First-principles data

Formula	Space group	System	Theory	Remark	Result	observed
bcc Nb	-	+0.75% equibiaxial strain in (001)	DFT-PBE	-	near-Fermi-level density of states (DOS, window half-width ≈ 0.2 eV) 1.508 states/eV per atom; average electron speed at the Fermi level 5.614 10⁵ m/s; Drude plasma energy ħω_p averaged over directions 9.321 eV; intraband plasma frequency ωp (E ∥ ab) 9.270 eV; intraband plasma frequency ωp (E ∥ c) 9.424 eV; direction-averaged ρλ 3.852 10⁻¹⁶ Ω m²	unstrained Nb (Im-3m): plasma energy = 7.91 eV (from infrared Drude fit, optical), product of resistivity and mean free path = 3.72 10⁻¹⁶ Ω m² (the material constant of Mayadas et al.)
Pb3Al	Pm-3m, cubic	-	DFT-PBEsol	doubtful	near-Fermi-level density of states (DOS, window half-width ≈ 0.4 eV) 0.569 states/eV per atom; arithmetic mean of the Voigt and Reuss shear moduli 9.05 GPa; Hill-averaged Young's modulus 25.53 GPa; Hill-averaged Poisson ratio 0.411; speed of sound (longitudinal, polycrystalline) 2.474 km/s; transverse elastic wave velocity in the polycrystal 0.963 km/s	-
ordered Al0.5In0.5	P4/mmm, tetragonal	-	DFT-PBEsol	-	cell volume per atom 21 Å3/atom	-
B2 PdCu	-	-	DFT-r2SCAN	-	average electron speed at the Fermi level 4.197 10⁵ m/s; arithmetic mean of the Voigt and Reuss shear moduli 48.56 GPa; Hill-averaged Young's modulus 133.2 GPa; elastic constant C11 198.9 GPa; elastic constant C12 160.7 GPa; elastic constant C44 88.90 GPa	-
VTaC	P3m1, trigonal	-	DFT-r2SCAN	-	frequency of the lowest Γ-point optical mode (negative values denote imaginary frequencies) 172.9 cm-1; ρab (phonon-limited, 300 K) 25.12 uOhm cm; 300 K lattice-scattering resistivity along c 20.39 uOhm cm; λep 0.186; mean free path of electrons at room temperature 11.38 nm	-
ScInN2	R-3m	-	PBEsol on HSE06 bands with spin–orbit coupling	doubtful	direction-averaged μe at room temperature 110.6 cm²/(V s); mobility of electrons within the basal plane at room temperature 107.1 cm²/(V s); μe along c at room temperature 117.6 cm²/(V s); Tr(μh)/3 at room temperature 149.6 cm²/(V s); hole mobility in the ab plane at room temperature 186.0 cm²/(V s); mobility of holes in the c direction at room temperature 76.81 cm²/(V s)	-
K2S	Fm-3m	+2% uniaxial strain along [111]	HSE06@PBE	-	calculated band gap 3.3 eV	-
rock-salt LuS	Fm-3m	+1.5% biaxial strain in the (001) plane	DFT-r2SCAN	-	electron-phonon resistivity at 300 K 38 uOhm cm	-
L10 CuAu	-	+1.5% equibiaxial strain in (001), other strain components zero	EAM (force field)	without LO-TO splitting	highest Γ-point phonon frequency 184 cm-1	-
B1 HfC	-	-	DFT-PBEsol	-	a-axis length 4.605 angstrom; ρ 12.96 g/cm3; average nearest-neighbor distance ⟨dNN⟩ 2.303 angstrom; average distance from Hf to its 6 nearest neighbors 2.303 angstrom	a = 4.64 Å, density = 12.7 g/cm³ (ceramic, 298 K)
NaCl-type NaBr	-	-	GW (G₀W₀@PBE)	-	calculated smallest direct gap 6.584 eV	band gap = 7.5 eV (NaCl structure, approximate value)
alpha-Ti	P63/mmc	-	DFT-PBEsol	-	a-axis length 2.901 angstrom; cell length c 4.590 angstrom; ρ 4.752 g/cm3; average nearest-neighbor distance ⟨dNN⟩ 2.841 angstrom	a = 2.95, c = 4.68 Å (hcp, 298 K), density = 4.51 g/cm³ (hex)
ordered InSb0.5As0.5	P-4m2, tetragonal	-	LAK	-	calculated band gap 0.2 eV	InSb0.5As0.5 (alloy, zinc blende, F-43m): band gap = 0.11 eV (film, 5 K, magneto-infrared transmission)
rock-salt LaP	Fm-3m	+1.5% uniaxial strain along [001]	SCAN	doubtful: the gap is so narrow that the bands may be crossed or inverted	calculated band gap 0.1 eV	-
D022 Al3Ta	-	-	DFT-PBE	-	cell volume per atom 16 Å3/atom	volume = 15.75 Å³/atom (293 K, diffraction)
MoTaN2	P-6m2, hexagonal	-	DFT-r2SCAN	-	cell volume per atom 10 Å3/atom	-